Simulation summary

Sr5Nb4O15 in P-3m1 by GGA-PBEsol -> V/N 13.1 Å3/atom [experiment: Sr5Nb4O15 (P-3c1): volume = 13.30 Å³/atom (293 K, diffraction)]
Ag$_{5}$Cu in P$\bar{3}$m1, No. 164 by TM -> electronic DOS in a window of about ±0.4 eV centered on the Fermi energy 0.258 states/eV per atom
wurtzite MgTe in P63mc, Ti substituting for Mg, 1 in 24 by GGA-PBEsol -> calculated widest band gap in the vicinity of the Fermi level 1.837 eV, calculated occupied-unoccupied gap 0.578 eV [experiment: undoped MgTe (β, wurtzite, P63mc): band gap = 3.49 eV (direct)]
TiMo$_{3}$Te$_{8}$ in Pmm2, No. 25, substitutional antimony impurity at the tellurium site (site 3 of 4), sublattice concentration 1/16 by HSE -> electronic DOS in a window of about ±0.4 eV centered on the Fermi energy 0.274 states/eV per atom
Cs$_{2}$Bi$_{2}$O$_{5}$ in P1, No. 1 by MS0 (remark: doubtful: it includes the strain energy of another functional's geometry) -> ΔH$_{f}$ -1.29 eV per atom
Au4Cu3In in C2/m, neutral Au-on-In antisite, 32-atom cell, from the pure elements by r²SCAN+SOC (remark: doubtful) -> ΔE$_{f}$ 0.46 eV
roterbärite (CuPdBiSe$_{3}$), (010) facet, 11.9 Å thick by HSE -> calculated minimum vertical band gap 1.006 eV
RhPt$_{3}$Pd$_{3}$ in R$\bar{3}$, No. 148, neutral rhodium vacancy defect, 28-atom host supercell by r²SCAN -> electronic DOS in a window of about ±0.4 eV centered on the Fermi energy 1.472 states/eV per atom